First-principles data

Compound; Symmetry; Case; Functional; Remark; Volume [Å³/atom]; experimental value
RbIF6; R-3m; -; r2SCAN; -; 18.3; -
Mg₃YTe₄; Cmmm; (001) biaxial strain, ε = +1%; PBEsol; -; 27.1; -
PbSnS₂; Amm2; (001) biaxial strain, ε = +1%; r2SCAN+rVV10; -; 25.1; -
thortveitite-type In₂Ge₂O₇; -; (100) biaxial strain, ε = -1.2%; r2SCAN; -; 12.9; unstrained In2Ge2O7 (C2/m): volume = 12.73 Å³/atom (300 K, diffraction)
EuZnIn; Imm2; -; PBEsol; -; 23.8; -
Ga₂Al₅P₇; R3m; +1% uniaxial deformation along [112̄0]; PBEsol; -; 20.5; -
SbSe2; C2/m; -2% biaxial strain in the (001) plane; r2SCAN+D3(BJ); -; 27.0; -
ordered ScSe₀.₂Te₀.₈; R3̄m; -; LDA; -; 22.9; -
ZrVFe₂Ir₂Ga₂; P4̄m2; -; PBEsol; -; 13.7; -
MnPtCu₂; P4/mmm; at a pressure of 2.5 GPa; r2SCAN; -; 13.1; -
Ga₂AlB₂As₅; Cm; -; PBEsol; -; 18.8; -
MgMnRu₂; R3̄m; -; HSE12s; doubtful; 15.4; -
Ti₄NbMo₃Fe₄; P2/m; at a pressure of 4 GPa; r2SCAN; -; 14.3; -
Pd₅AuP; P4/mmm; -; PET-MAD-S 1.6 (machine-learned potential); -; 15.4; -
CuHgGe2P3As; P1; -; r2SCAN; -; 21.1; -
Cd₃SnZnTe₅; R3m; -; PET-OMat-S (machine-learned potential); -; 28.6; -
Sr₂Mg₅Si₃; P4mm; -; WC; -; 23.6; -
ordered TiSe₁.₂₅S₀.₇₅; Pm; -; rVV10; -; 21.8; -
C₂H₇N₃S₂; P1̄; at a pressure of 2 GPa; rVV10; doubtful: the cell isn't fully relaxed; 9.1; -
Fe2O3; Ia-3; -; OFR2; -; 10.0; Fe2O3 (R-3c): volume = 10.09 Å³/atom (diffraction)
Sn₃Ge₃Se₅Te; P4mm; (001) biaxial strain, ε = +0.8%; SOGGA11; -; 24.3; -
PtRuNi₂Al₄; Amm2; -; PBEsol; -; 12.8; -
AgNi8In3; R3m; -; r2SCAN; -; 13.3; -
Mg₂SnSe₄; Fd3̄m; -; MACE-MPA-0 (machine-learned potential); -; 25.6; -